Simulation summary

orthorhombic Na3HF2 (No. 71), under uniaxial strain of -0.8% in the [001] direction | r2SCAN meta-GGA | maximum distance from H to its first-shell neighbors 2.346 Å | average lateral strain 0.171 %
rhombohedral Zn5SSe3Te (No. 160) | r2SCAN meta-GGA | m_e* 0.14 m_e
tetragonal Bi2Cu2Ba (No. 129) | OFR2 | volume per atom 24.7 Å³/atom
Ag5Al (P4/mmm) | DFT-LDA | volume per atom 15.8 Å³/atom
hexagonal SnTaSe2 (No. 187) | DFT (PBEsol) | incompressibility 71 GPa
monoclinic Ga3InP3Sb (No. 6), shear strain of +6.75% between the [010] and [100] directions | DFT (PBEsol) | lowest optical phonon frequency at Γ (imaginary shown as negative) 44.11 cm^-1
BaSrCu2P2 (P-3m1) | r²SCAN+D4+SOC | density of electronic states g(E) within roughly 0.2 eV on either side of the Fermi level 0.136 states/eV per atom
KLi2F3 (I4/mmm) | SevenNet-l3i5 (machine-learned potential) | E_f -2.89 eV per atom
orthorhombic Al2GaBAs4 (No. 38) | PET-OMAD-S (machine-learned potential) | incompressibility 76 GPa
monoclinic In5N2AsSb2 (No. 8) | DFT-LDA | calculated E_g 0.00 eV
tetragonal SnMoY (No. 129) | HSE06 hybrid DFT | density of electronic states g(E) within roughly 0.2 eV on either side of the Fermi level 0.885 states/eV per atom
monoclinic NbTeS (No. 10) | PET-MAD-S 1.6 (machine-learned potential) (remark: doubtful: it includes the strain energy of another functional's geometry) | energy of mixing ΔE_mix (reference states: NbTe2 and NbS2, both in space group P-3m1) 1.407 meV per atom
hexagonal GaTiB (No. 187), (0001) in-plane biaxial strain of +1%, no out-of-plane cell relaxation | r2SCAN meta-GGA | density of electronic states g(E) within roughly 0.2 eV on either side of the Fermi level 0.154 states/eV per atom | mean Fermi velocity ⟨v_F⟩ 3.163 10⁵ m/s | strain energy 3.667 meV per atom | ⟨σ_∥⟩ (tension positive) 4.675 GPa
ferroelectric NbLiO3 (No. 161) | MACE-MPA-0+D3(BJ) (machine-learned potential) | E_f -2.68 eV per atom; vs experiment: formation enthalpy = -1338 kJ/mol, or -2.774 eV/atom
MgHgS2 (P-4m2) | DFT-LDA | volume per atom 23.2 Å³/atom
tetragonal Pt4ScY3 (No. 123) | r²SCAN+SOC (remark: doubtful) | density of electronic states g(E) within roughly 0.2 eV on either side of the Fermi level 0.470 states/eV per atom
In2PTe (P4/mmm) | DFT (PBEsol) | density of electronic states g(E) within roughly 0.4 eV on either side of the Fermi level 0.289 states/eV per atom | Γ-point frequency of the computational cell's topmost phonon branch 192.5 cm^-1
monoclinic GaZr2N (No. 12) | DFT (PBEsol) | density of electronic states g(E) within roughly 0.4 eV on either side of the Fermi level 0.373 states/eV per atom
orthorhombic Al4CuNi2Co (No. 47) | HSE06 hybrid DFT | θ_D from the mean sound velocity 533.4 K
cubic K2CsP (No. 225), in the RbK2P lattice | r2SCAN meta-GGA | ⟨d_NN⟩ 3.458 Å | Cs-site bond length averaged over the 8 nearest neighbours 3.458 Å
Heusler InCu2Sc (No. 225), (001) in-plane biaxial strain of -2% | HSE06 hybrid DFT | volume per atom 16.2 Å³/atom; vs experiment: unstrained InCu2Sc (Fm-3m): volume = 16.09 Å³/atom (diffraction)
tetragonal ZnRu2V (No. 123), under uniaxial strain of -1% in the [110] direction | DFT (PBEsol) | volume per atom 13.1 Å³/atom
KAuF6 (R-3) | vdW-DF-C09 (remark: without LO-TO splitting) | maximum zone-center phonon frequency (no LO-TO splitting) 589 cm^-1
trigonal B3PAsSb (No. 156), pressurized to 8 GPa | DFT (PBEsol) | lowest optical phonon frequency at Γ (imaginary shown as negative) 99.81 cm^-1 | mean κ_lat (T = 300 K) 241.3 W m-1 K-1 | phonon thermal conductivity perpendicular to the c-axis at 300 K 297.4 W m-1 K-1 | c-axis lattice thermal conductivity at 300 K 128.9 W m-1 K-1 | direction-averaged lattice contribution to the thermal conductivity at 300 K with every element isotopically pure 282.3 W m-1 K-1
cubic AgLiPtSb (No. 216), in the PtPdAgSb lattice | HISS+SOC | calculated E_g 0.00 eV
TiCr3Al2 (P4/mmm) | DFT (PBEsol) | density of electronic states g(E) within roughly 0.2 eV on either side of the Fermi level 0.998 states/eV per atom | spin polarisation in the vicinity of the Fermi level -10.94 % | maximum atom-resolved spin moment 2.458 μ_B
Pb5S4Te (R-3m), -2% biaxial strain in the (11-20) plane | HSE06 hybrid DFT | calculated E_g 0.62 eV
monoclinic CaSrBa2S4 (No. 10) | DFT (PBEsol) | E_f -2.16 eV per atom
KAuICl (R3m) | DFT (PBEsol) | elastic tensor component C44 0.22 GPa
trigonal MgCa2Se3 (No. 164), in the Ca2MgS3 lattice | DFT (PBEsol) (remark: without LO-TO splitting) | maximum zone-center phonon frequency (no LO-TO splitting) 325 cm^-1
SiSn (P63mc), +1% biaxial strain in the (0001) plane | DFT (PBEsol) | strain energy 2.357 meV per atom | ⟨σ_∥⟩ (tension positive) 1.377 GPa
tetragonal Ga2MgSe4 (No. 121) | r2SCAN meta-GGA | calculated smallest direct gap 1.680 eV; vs experiment: Ga2MgSe4 (defect chalcopyrite-like, tetragonal, I-4): band gap = 2.96 eV (powder, 300 K, UV-Vis-NIR diffuse reflectance)